{"formula": "Hf3Cu", "sg": "P4/mmm", "xc": "PBEsol", "Debye temperature from elastic constants [K]": 252.8}
{"formula": "Gd2YAg2Al", "sg": "I4mm", "xc": "HSE06", "net magnetization [μB per atom]": 2.42}
{"formula": "HgCd3Te4", "sg": "Amm2", "case": "using the HgZn3Te4 cell parameters", "xc": "HSE06", "theoretical electronic band gap [eV]": 1.38, "experiment": "Cd0.75Hg0.25Te (alloy, F-43m): optical gap = 1.03 eV (film, electrodeposited, annealed at 300 C, optical absorption)"}
{"formula": "PdNiO2", "sg": "R-3m", "case": "-0.5% isotropic strain within the (0001) plane", "xc": "PBEsol", "min. optical phonon freq. at Γ (imag. as negative) [cm^-1]": 148.5}
{"formula": "BaZn4La", "sg": "F-43m", "xc": "BEEF-vdW", "volume [Å³ per atom]": 24.0}
{"formula": "ReNi5", "sg": "P-62m", "xc": "HSE06", "remark": "without LO-TO splitting", "highest-frequency Γ mode without LO–TO splitting [cm^-1]": 285}
{"formula": "ScCuS2", "sg": "P-42_1m", "xc": "PBEsol", "volume [Å³ per atom]": 17.1, "experiment": "ScCuS2 (P3m1): volume = 18.40 Å³/atom (diffraction)"}
{"formula": "Ti2RuRh", "sg": "Fm-3m", "xc": "PET-OMAD-S (machine-learned potential)", "ΔH_f [eV per atom]": -0.73}
{"formula": "Ag2Cu5Al", "sg": "I4/mmm", "case": "using the Ag2Zn5Al cell parameters", "xc": "HSE06", "electronic density of states near the Fermi level (within about 0.2 eV) [states/eV per atom]": 0.186}
{"formula": "BaPtAs", "sg": "P-6m2", "xc": "rSCAN", "volume [Å³ per atom]": 26.3}
{"formula": "LiAg2Ga3O6", "sg": "C2/m", "xc": "r2SCAN", "bulk modulus B [GPa]": 147}
{"formula": "MoO3 (molybdenum(VI) oxide)", "sg": "Cc", "xc": "HISS", "min. optical phonon freq. at Γ (imag. as negative) [cm^-1]": 25.09}
{"formula": "Cd3Zn2STe4", "sg": "Cm", "case": "-2.4% isotropic strain within the (010) plane", "xc": "PBEsol", "strain energy [meV/atom]": 8.752, "mean in-plane stress σ_∥ (positive = tensile) [GPa]": -1.982}
{"formula": "BaCu2O3", "sg": "Cmmm", "xc": "vdW-DF3-opt2", "electronic density of states near the Fermi level (within about 0.4 eV) [states/eV per atom]": 0.303}
{"formula": "CdZnSeTe", "sg": "R3m", "xc": "PET-OMat-S (machine-learned potential)", "min. optical phonon freq. at Γ (imag. as negative) [cm^-1]": 35.96, "isotropic average of the lattice thermal conductivity tensor at 300 K [W/mK]": 2.614, "κ_L perpendicular to c at 300 K [W/mK]": 2.493, "c-axis component of the lattice thermal conductivity tensor at 300 K [W/mK]": 2.857, "mean κ_lat of the monoisotopic crystal at T = 300 K [W/mK]": 2.648}
{"formula": "HfTiBS", "sg": "P6_3mc", "xc": "mBEEF", "electronic density of states near the Fermi level (within about 0.2 eV) [states/eV per atom]": 0.428}
{"formula": "Cu2RuBr6", "sg": "R-3", "xc": "r²SCAN+rVV10", "net magnetization [μB per atom]": 0.22}
{"formula": "LiTaOsSi", "sg": "F-43m", "xc": "PET-OMat-S+D3(BJ) (machine-learned potential)", "bulk modulus B [GPa]": 213}
{"formula": "AgCu2Sn", "sg": "I-4m2", "case": "using the AgCu2Al cell parameters", "xc": "PBEsol", "ρ(300 K) [μΩ-cm]": 4.0}
{"formula": "SbBr3", "sg": "P-1", "case": "at 4 GPa", "xc": "evGW0@r²SCAN", "theoretical minimum direct energy gap [eV]": 3.013}
{"formula": "TiPtAg", "sg": "I4mm", "xc": "HISS", "volume [Å³ per atom]": 16.0}
{"formula": "Cs2SeSO5", "sg": "P1", "xc": "r2SCAN", "volume [Å³ per atom]": 24.2}
{"formula": "TiW2Mo2C5", "sg": "P3m1", "xc": "r2SCAN", "theoretical electronic band gap [eV]": 0.00}
{"formula": "Ag2In", "sg": "Cmcm", "xc": "SevenNet-0 (machine-learned potential)", "remark": "without LO-TO splitting", "highest-frequency Γ mode without LO–TO splitting [cm^-1]": 131}
{"formula": "MgS (magnesium sulfide)", "sg": "F-43m", "xc": "PBEsol", "theoretical electronic band gap [eV]": 3.33}
{"formula": "CaAg2Sn", "sg": "Fm-3m", "xc": "r²SCAN+rVV10", "ΔH_f [eV per atom]": -0.35}
{"formula": "palmierite-type Ba3Nb2O8", "case": "(0001) plane strained biaxially by -2.4%, remaining dimensions unchanged", "xc": "PBEsol", "min. optical phonon freq. at Γ (imag. as negative) [cm^-1]": -47.79, "one-third of the trace of the high-frequency dielectric tensor": 4.008, "isotropically averaged refractive index n(λ → ∞)": 2.002, "signed birefringence (n_ε − n_ω)": 0.033}
{"formula": "SrNiRuGe2", "sg": "I-4m2", "xc": "HSE06", "min. optical phonon freq. at Γ (imag. as negative) [cm^-1]": 131.1}
{"formula": "MgY2F8", "sg": "C2/m", "case": "-1.5% uniaxial strain along [010]", "xc": "r²SCAN+D3(BJ)-ATM", "static dielectric constant ε_0": 8.0}
{"formula": "Hf2SnGeO8", "sg": "C222", "xc": "HLE17", "electron effective mass [m_e]": 0.57}
{"formula": "CaBeSe2", "sg": "Cm", "xc": "HSE12s", "theoretical minimum direct energy gap [eV]": 2.844}
{"formula": "Rb3Na3As2", "sg": "R-3m", "xc": "N12-SX", "electron effective mass [m_e]": 0.11}